DFT results

| Compound | Space group | experiment | Functional | Bulk modulus [GPa] |
|---|---|---|---|---|
| rock-salt strontium telluride | - | bulk modulus = 40 GPa (powder, high-pressure X-ray diffraction) | r²SCAN+rVV10 | 37 |
| perovskite potassium zinc fluoride | Pm3̄m | bulk modulus = 80 GPa (adiabatic) | PBE+D3 | 74 |